Computed values

MnPS3 in C2/m | DFT (PBE) | calculated minimum vertical gap between the valence and conduction bands: 1.35 eV; vs measured: band gap = 3.0 eV
chalcopyrite silver aluminum selenide | optB88-vdW | calculated minimum vertical gap between the valence and conduction bands: 1.07 eV; vs measured: band gap = 2.55 eV
α-molybdenum trioxide | PBE+U (remark: it relaxed far from the starting structure) | calculated minimum vertical gap between the valence and conduction bands: 2.90 eV; vs measured: MoO3 (orthorhombic alpha-MoO3, Pnma): smallest direct gap = 3.2 eV (nanostructure, diffuse reflectance spectroscopy)
BaFe2Se3 in Pnma | r2SCANh | calculated minimum vertical gap between the valence and conduction bands: 1.91 eV; vs measured: band gap = 0.25 eV (single crystal, 300 K, optical conductivity onset from reflectivity)
hexagonal sodium antimonide | SCAN | calculated minimum vertical gap between the valence and conduction bands: 0.94 eV; vs measured: band gap = 1.1 eV (α)
CrF2 in P21/c | PBE+U | calculated minimum vertical gap between the valence and conduction bands: 2.98 eV
calciotantite (CaTa4O11) | DFT (PBEsol) | calculated minimum vertical gap between the valence and conduction bands: 3.68 eV; vs measured: band gap = 4.5 eV (optical transmission)
double perovskite Ba2CoWO6 | r2SCAN0 | calculated minimum vertical gap between the valence and conduction bands: 4.70 eV
alpha-manganese sulfide in Fm-3m | r2SCAN0 | calculated minimum vertical gap between the valence and conduction bands: 4.82 eV
uraninite (uranium dioxide) | r2SCANh | calculated minimum vertical gap between the valence and conduction bands: 1.79 eV; vs measured: band gap = 1.87 eV (approximate value)
Ba2In2Se5 in Pbca, on the r2SCAN+rVV10 structure | HISS | calculated minimum vertical gap between the valence and conduction bands: 2.73 eV
hexagonal yttrium indium oxide in P63cm | HSE06+D3 | calculated minimum vertical gap between the valence and conduction bands: 4.00 eV
double perovskite Ca2InNbO6 | HSE06+D3 | calculated minimum vertical gap between the valence and conduction bands: 5.47 eV
Li3NiCoMnO6 in C2 | r2SCAN0 | calculated minimum vertical gap between the valence and conduction bands: 4.79 eV
orthorhombic germanium selenide | B3LYP (remark: it relaxed far from the starting structure) | calculated minimum vertical gap between the valence and conduction bands: 2.35 eV; vs measured: smallest direct gap = 1.21 eV (orthorhombic layered, 300 K, photoreflectance)
calcite-type FeBO3 in R-3c, on the r2SCAN+U structure | PBEsol-1/2 | calculated minimum vertical gap between the valence and conduction bands: 2.01 eV
epsilon-tellurium tetraiodide, at the r2SCAN+rVV10 geometry | r2SCANh | calculated minimum vertical gap between the valence and conduction bands: 2.30 eV
KSbSe2 in P-1 | rVV10 | calculated minimum vertical gap between the valence and conduction bands: 1.20 eV
tetragonal YLF | vdW-DF-cx | calculated minimum vertical gap between the valence and conduction bands: 8.20 eV; vs measured: optical gap = 10.7 eV (single crystal, reflection spectra)
geikielite (MgTiO3) in R-3 | PBE0 | calculated minimum vertical gap between the valence and conduction bands: 6.17 eV; vs measured: band gap = 3.7 eV (geikielite)
ordered GaSn0.5Ge0.5S3 in Fdd2, at the r2SCAN+rVV10 geometry | G₀W₀@HSE06 | calculated minimum vertical gap between the valence and conduction bands: 2.78 eV
Ga4SnS7 in Pc, based on the r2SCAN crystal structure | QSGW with the vertex | calculated minimum vertical gap between the valence and conduction bands: 4.18 eV; vs measured: band gap = 3.1 eV (monoclinic)
sodium tungstate (Na2WO4) in Fd-3m | r2SCAN0 | calculated minimum vertical gap between the valence and conduction bands: 7.99 eV
hexagonal cadmium selenide, at the r2SCAN+rVV10 geometry | DD-RSH-CAM with spin-orbit coupling | calculated minimum vertical gap between the valence and conduction bands: 1.97 eV; vs measured: band gap = 1.8 eV (295 K)
α-BaZn2As2 in Pnma, based on the r2SCAN crystal structure | QSGW with the vertex | calculated minimum vertical gap between the valence and conduction bands: 1.09 eV
RuIn3 in P42/mnm, based on the r2SCAN crystal structure | PBE0 | calculated minimum vertical gap between the valence and conduction bands: 1.68 eV
claudetite (arsenic trioxide) in P21/c, at the r2SCAN+rVV10 geometry | DD-RSH-CAM with spin-orbit coupling | calculated minimum vertical gap between the valence and conduction bands: 6.44 eV; vs measured: band gap = 4.0 eV (monoclinic)
zircon-type gadolinium vanadate | HSE06 hybrid DFT | calculated minimum vertical gap between the valence and conduction bands: 4.62 eV
Tl2Hg3Te4 in C2/c, at the r2SCAN+rVV10 geometry | r2SCAN0 | calculated minimum vertical gap between the valence and conduction bands: 2.13 eV; vs measured: optical gap = 0.9 eV (at an unstated temperature)
NaBaP3O9 in P212121, based on the r2SCAN crystal structure | LC-ωPBE | calculated minimum vertical gap between the valence and conduction bands: 13.24 eV
zincblende magnesium sulfide | DFT (PBE) | calculated minimum vertical gap between the valence and conduction bands: 3.38 eV
La3LuSe6 in Pnnm | AM05 | calculated minimum vertical gap between the valence and conduction bands: 0.28 eV; vs measured: band gap = 1.26 eV (powder, diffuse reflectance)